wurtzite InP, -2.4% uniaxial strain along [11-20] by DFT-PBEsol (remark: without LO-TO splitting) → highest Γ-point phonon frequency 330 cm^-1; vs measured: unstrained InP (zinc blende (B3), F-43m): highest zone-centre phonon = 306.9 cm⁻¹ (confocal micro-Raman)
ordered ZnSe₀.₅Te₀.₅ in P4̄m2, +0.5% uniaxial strain along [001] by DFT (LDA) → theoretical band gap 0.9 eV; vs measured: unstrained ZnSe0.5Te0.5 (alloy, F-43m): band gap = 2.3 eV
Zr₆Ge₂Al in P6̄2m by DFT (LDA) → formation enthalpy -0.6 eV/atom
HfTiMnNi in P4mm, on the lattice of HfTiMnRh by DFT (r2SCAN) (remark: without LO-TO splitting) → highest Γ-point phonon frequency 294 cm^-1
CdZn5SSe5 in Pm by DFT (r2SCAN) → reciprocal of the direction-averaged inverse hole effective mass 0.325 m_e
BaRh₂Sn in R3̄m by SG4 → mean density of states in a window of roughly ±0.2 eV centred on E_F 0.731 states/eV per atom, average Fermi velocity 4.027 10⁵ m/s
KScIn₂Br₆ in R3 by DFT (r2SCAN) → volumetric mass density 3.682 g/cc, average nearest-neighbor distance 2.831 Å, unit cell dimension a 8.021 Å, average Sc-site bond length (6 nearest neighbors) 2.663 Å
RbNa₂H₃ in Immm by DFT (r2SCAN) → formation enthalpy -0.3 eV/atom
Zn2Cd3SeS4 in Cm by DFT-PBEsol (remark: without LO-TO splitting) → highest Γ-point phonon frequency 314 cm^-1
CaTa₂O₆ in C2/m by DFT (r2SCAN) → volume per atom 14 Å³/atom; vs measured: CaTa2O6 (Pnma): volume = 12.41 Å³/atom (diffraction)
Sr₂WO₅ in C2/c by hybrid DFT (HSE06) → formation enthalpy -2.7 eV/atom
Pd₃Mg in I4/mmm by DFT (r2SCAN) → lowest zone-center optical phonon frequency (negative if imaginary) 126.3 cm^-1